| formula | symmetry | system | method | remark | result | observed |
|---|---|---|---|---|---|---|
| ScMgKN₂ | #115 | Sb_Mg, 1 of 8 replaced | DFT-PBEsol | doubtful | net spin moment of the cell 0.110 μB; largest spin moment on one atom 0.002 μB | - |
| Mo₂Ti₂CN | #44 | - | PET-OMat-S (machine-learned potential) | without LO-TO splitting | highest zone-center phonon frequency 652 cm-1 | - |
| Pb₃BaS₂O₁₀ | #8 | - | SevenNet-l3i5 (machine-learned potential) | - | volume 17.3 Å³/atom | - |
| MoWS₂Te₂ | #156 | Sb_Te (next to 3 Mo), 1 of 8 replaced | optB88-vdW | - | calculated widest gap near the Fermi level 0.457 eV; calculated gap between filled and empty levels 0.000 eV | - |
| SnMgAs₂ | #160 | (11-20) surface, d_slab = 6.5 Å | DFT-PBE | - | electron affinity 4.93 eV | - |
| vacancy-ordered double perovskite PtCs₂Cl₆ | #225 | - | GW (G0W0@PBEsol) | - | calculated band gap 4.31 eV | optical gap = 2.16 eV (powder) |
| NbTa₂Si₆ | #21 | - | PET-MAD-S 1.6 (machine-learned potential) | - | shear modulus (Hill average) 139.8 GPa; Young's modulus (Hill average) 326.3 GPa | - |
| VSi₃C₄ | #156 | N_C (site 4 of 4), 1 of 16 replaced | DFT-PBE | - | substitution energy -1.16 eV | - |
| Mo₂WTaP₄ | #38 | S_P (next to 3 Mo, 1 Ta and 2 W), with 8.33% sulfur | DFT (r2SCAN) | - | lattice constant a 3.252 Å; lattice constant b 6.432 Å; lattice constant c 11.30 Å; mean distance from the doped site to its 6 nearest neighbours 2.470 Å; change in volume per atom -0.039 % | - |
| TiMoN2 | P-6m2 | (11-20) surface, 7.2 Å film | DFT-PBE | - | density of states within about 0.2 eV of the Fermi level 0.782 states/eV per atom | - |
| Pd | #225 | - | DFT (r2SCAN) | - | volume 15.0 Å³/atom | volume = 14.71 Å³/atom (diffraction) |
| GeSi₂C₂Sn | #156 | (11-20) surface, d_slab = 5.2 Å | PET-OMat-S (machine-learned potential) | - | surface energy 0.94 J/m2 | - |